Calculated properties

Formula  Space group  System  Functional  Remark  Result  experiment
defect chalcopyrite CdGa₂Te₄  -  temperature: 300  Boltzmann equation in the hybrid HSE06  -  mean phonon thermal conductivity at 300 K from Boltzmann transport with the HSE06 hybrid functional 3.59 W/m-K; lattice thermal conductivity along the least conductive direction at 300 K (BTE, HSE06) 3.33 W/m-K; κL anisotropy (max/min) at 300 K from the HSE06 phonon BTE 1.23; mean relative phonon linewidth at 300 K (BTE, HSE06) 0.99 %; wave-like tunneling fraction of κL at 300 K from the Boltzmann transport equation with HSE06 1.07 %  -
copper zinc germanide Cu₆Zn₂Ge  #2  -  linear response in r2SCAN  -  electron-phonon coupling strength 0.32  -
SrGeTeO₆  #149  temperature: 300  Boltzmann equation in the hybrid HSE06  -  mean phonon thermal conductivity at 300 K from Boltzmann transport with the HSE06 hybrid functional 10.12 W/m-K; lattice thermal conductivity along the least conductive direction at 300 K (BTE, HSE06) 5.47 W/m-K; κL anisotropy (max/min) at 300 K from the HSE06 phonon BTE 2.28; mean relative phonon linewidth at 300 K (BTE, HSE06) 1.04 %; wave-like tunneling fraction of κL at 300 K from the Boltzmann transport equation with HSE06 1.98 %  -
TiO₂-II  #60  -  a thermal average over PBEsol's bands (fitted to HSE06's)  -  m*h,cond (HSE06 bands) 1.086 mₑ  -
BaSb2O6  P-31m  temperature: 300  HSE06  -  lattice thermal conductivity along the c axis at 300 K (BTE, HSE06) 3.85 W/m-K  -
GeSe  #63  -  r2SCAN+rVV10  -  cell volume per atom 26.2 A^3/atom  GeSe (Pnma): volume 22.91 Å³/atom (diffraction)
intermetallic Mn₃Pd₅  #65  -  r2SCAN  -  spin-spiral stabilization energy relative to the most stable collinear configuration 0.0 meV per magnetic atom; turn angle per unit length of the magnetic spiral 0 ° per nm; deviation from collinearity of the nearest mutually rotated spins in the spin spiral 0.00 degrees; fractional lowering of the spin-twist energy by competing exchange 5 %  -
Sr₃Y₂Ge₃O₁₂ garnet  -  -  r2SCAN  -  formation enthalpy -2.90 eV/atom  -
barium chromium oxide Ba₃CrO₆  #36  -  HSE06  -  computed Eg^dir 1.86 eV; computed band gap including spin-orbit coupling 1.85 eV  -
NiSn2  Fm-3m  -  PBEsol  -  ρ 8.27 g/cm³; energy relative to competing phases 2 meV atom⁻¹; density of states at the Fermi level 0.40 per eV per atom  -
lanthanum tin germanide LaSnGe  #63  -  r2SCAN, for the best-conducting or the mean polarisation  above a zero of ε1 at 2.57 eV that is too damped to count  Epl of the lowest plasmon mode (best-conducting or average polarization) 13.32 eV  -
defect chalcopyrite CdAl₂Te₄  -  -  r2SCAN  -  computed Kane energy at the minimum direct band gap 3.61 eV  -
AsTeSe₂  #1  -  HSE06 with spin-orbit coupling where it matters, at 300 K  -  n-type DOS effective mass md* at the HSE06 level 0.61 mₑ  -
InSb₃Se₆  #160  -  HSE06+D3  -  computed Eg^dir 0.36 eV; ρ 6.28 g/cm³; energy relative to competing phases 17 meV atom⁻¹  -
intermetallic ThAl₂  #227  -  r2SCAN  -  magnetization M 0.00 Bohr magnetons per atom  -
MgAl2Se2S2  R-3m  -  r2SCAN+rVV10  -  modulus of rigidity 21 GPa; elastic modulus 54 GPa  -